Calculated properties

formula & space group & system & theory & remark & result & experiment \\
\hline
Pb₂Si & Imm2 & (010)-oriented surface, 13.9 Å thin film & MS2 & doubtful: it includes the strain energy of another functional's geometry & surface formation energy 0.07 J m-2 & - \\
In₄Se₃S & Cm & two-dimensional (2D) nanosheet, number of layers: 2 & r2SCAN+D3(BJ) & doubtful & VBM depth below vacuum 5.94 eV & - \\
SrGe2 & P-3m1 & (11-20) surface, 6.3 Å film & PET-OMat-S (machine-learned potential) & - & surface formation energy 0.60 J m-2 & - \\
zinc-blende GaP & F-43m & (110) surface, 5.8 Å film & HSE06@PBE & - & VBM depth below vacuum 5.85 eV & ionisation energy = 6.01 eV ((110) face) \\
MgZnGe₂O₆ & R3 & cadmium replacing magnesium (Cd_Mg), 1 out of 4 & HSE06@PBE & - & calculated maximum gap around the Fermi energy 4.056 eV; calculated ε(lowest unoccupied) − ε(highest occupied) 4.056 eV & - \\
W2MoGeSi5 & Cm & - & MACE-MPA-0 (machine-learned potential) & - & VRH shear modulus G 182.3 GPa; Young's modulus E in the Hill approximation 445.8 GPa & - \\
Zr₂TiSnN₄Cl₄ & Fmm2 & two-dimensional (2D) nanosheet, thickness 1 layer & HSE & - & calculated bandgap 2.47 eV & - \\
InAlGaN₃ & Cm & - & GGA-PBE & - & CBM effective mass 0.15 mₑ & - \\